{"formula": "Y3O2", "sg": "R-3m", "xc": "vdW-DF3-opt1", "volume per atom [Å³/atom]": 17.4}
{"formula": "cubic rhenium silicide (Re3Si)", "sg": "Fm-3m, #225", "xc": "MACE-MPA-0 (machine-learned potential)", "volume per atom [Å³/atom]": 14.2}
{"formula": "rhombohedral barium indium oxide (BaIn2O4)", "sg": "R-3m, #166", "expt.": "BaIn2O4 (P21/c): volume 14.68 Å³/atom (diffraction)", "xc": "HSE06+D3", "volume per atom [Å³/atom]": 17.0}
{"formula": "defect chalcopyrite HgIn2Te4", "expt.": "volume 33.81 Å³/atom (diffraction)", "xc": "DFT (r2SCAN)", "volume per atom [Å³/atom]": 36.3}
{"formula": "α-cristobalite SiO2", "sg": "P41212", "expt.": "volume 14.35 Å³/atom (diffraction)", "xc": "BEEF-vdW", "volume per atom [Å³/atom]": 14.5}
{"formula": "monoclinic Se", "sg": "C2/m, #12", "expt.": "Se (P21/c): volume 30.28 Å³/atom (diffraction)", "xc": "rVV10", "volume per atom [Å³/atom]": 28.1}
{"formula": "cubic Rb2SiH6", "sg": "Fm-3m, #225", "xc": "DFT (r2SCAN)", "volume per atom [Å³/atom]": 14.8}
{"formula": "V2Si", "sg": "I4/mcm", "xc": "DFT (r2SCAN)", "volume per atom [Å³/atom]": 13.1}
{"formula": "Cs2LiVI6", "sg": "P-3m1", "case": "+2% uniaxial strain along [0001]", "xc": "vdW-DF2", "volume per atom [Å³/atom]": 42.5}
{"formula": "trigonal titanium tantalum vanadium carbide (Ti2TaV3C4)", "sg": "P-3m1, #164", "case": "at 8 GPa", "xc": "DFT (r2SCAN)", "volume per atom [Å³/atom]": 11.2}
{"formula": "tetragonal Mn-Al compound MnAl3", "sg": "P42/mnm, #136", "case": "+0.8% biaxial strain in the (001) plane", "xc": "DFT (PBEsol)", "volume per atom [Å³/atom]": 16.0}
{"formula": "tetragonal calcium ruthenium carbide (CaRuC)", "sg": "P4/nmm, #129", "case": "at 6 GPa", "xc": "r²SCAN+SOC", "volume per atom [Å³/atom]": 17.2}
{"formula": "trigonal Ni-Sn compound NiSn4", "sg": "P3121, #152", "xc": "DFT (r2SCAN)", "volume per atom [Å³/atom]": 22.9}
{"formula": "CsB3S5", "sg": "P1", "case": "-1.5% uniaxial strain along [100]", "xc": "MACE-MPA-0 (machine-learned potential)", "volume per atom [Å³/atom]": 24.3}
{"formula": "cubic nickel silver selenide (Ni4AgSe8)", "sg": "F-43m, #216", "xc": "DFT (LDA)", "volume per atom [Å³/atom]": 19.2}
{"formula": "rhombohedral strontium indium oxide (SrIn2O4)", "sg": "R-3m, #166", "expt.": "SrIn2O4 (Pnma): volume 13.10 Å³/atom (diffraction)", "xc": "r²SCAN+D3(BJ)", "volume per atom [Å³/atom]": 15.8}
{"formula": "NaLi3Au4Br8", "sg": "R-3m", "case": "-1.2% biaxial strain in the (0001) plane", "xc": "DFT (r2SCAN)", "volume per atom [Å³/atom]": 27.1}
{"formula": "tetragonal lead cadmium selenide (Pb4CdSe5)", "sg": "I4/mmm, #139", "xc": "BLYP", "volume per atom [Å³/atom]": 31.5}
{"formula": "monoclinic TaMoRu2Ni2Si6", "sg": "Cm, #8", "case": "+1% uniaxial strain along [001]", "xc": "DFT (PBEsol)", "volume per atom [Å³/atom]": 14.8}
{"formula": "orthorhombic Cu2Cd2SSe3", "sg": "Cmmm, #65", "xc": "DFT (PBEsol)", "volume per atom [Å³/atom]": 18.9}
{"formula": "tetragonal potassium lithium scandium bromide (K2LiScBr6)", "sg": "P4/mbm, #127", "xc": "DFT (PBEsol)", "volume per atom [Å³/atom]": 29.3}
{"formula": "rhombohedral rubidium ytterbium selenide (RbYbSe2)", "sg": "R-3m, #166", "case": "-1% biaxial strain in the (0001) plane", "xc": "MACE-MPA-0 (machine-learned potential)", "remark": "doubtful: it relaxed to a cell whose proportions differ from the given one's by over 8%", "volume per atom [Å³/atom]": 32.9}
{"formula": "orthorhombic TaTi3SiC2", "sg": "Cmcm, #63", "xc": "r²SCAN+SOC", "volume per atom [Å³/atom]": 12.8}
{"formula": "rhombohedral niobium lead carbide (Nb4PbC2)", "sg": "R-3m, #166", "xc": "PET-MAD-S 1.6 (machine-learned potential)", "volume per atom [Å³/atom]": 15.5}